Computed values

ScPdNi4 (F-43m) by SG4 (remark: without LO-TO splitting) → highest-frequency Γ mode without LO–TO splitting 379 cm⁻¹
10H-SiC (P3m1), pressurized to 16 GPa by GFN1-xTB (tight binding) → calculated band-gap energy 2.27 eV; vs expt.: SiC (4H, P63mc) at ambient pressure: band gap = 3.27 eV (indirect, exciton gap)
Sc3As2S (P-3m1), +3.6% biaxial strain in the (0001) plane by MS0 → DOS near EF (about ±0.2 eV) 0.312 states/eV per atom, elastic strain energy 24.14 meV per atom, mean in-plane stress σ∥ (positive = tensile) 5.800 GPa
Ca2PF (Pmmn) by HSE06 → calculated minimum vertical band gap 1.947 eV
Ba5SeS3Te (Cm) by PET-MAD-S 1.6 (machine-learned potential) → B0 40 GPa
Sr2RuGa (R3m), (0001) biaxial strain, ε = +1.5% by rev-vdW-DF2 → DOS near EF (about ±0.2 eV) 0.854 states/eV per atom, ⟨vF⟩ 3.405 10⁵ m/s, elastic strain energy 4.898 meV per atom, mean in-plane stress σ∥ (positive = tensile) 1.484 GPa
PbGeTeO6 (P312) by PBEsol → static εr 17.5; vs expt.: static permittivity = 21 (trigonal layered, ordered Ge/Te octahedra, ceramic, along c, 300 K, dielectric measurement)
SrRu2GeP (I4mm) by PET-OMat-S (machine-learned potential) → elastic modulus C44 55.36 GPa, νH 0.186, longitudinal sound velocity vl (polycrystalline) 4.687 km/s, polycrystalline shear wave velocity 2.910 km/s, ΘD (elastic) 359.3 K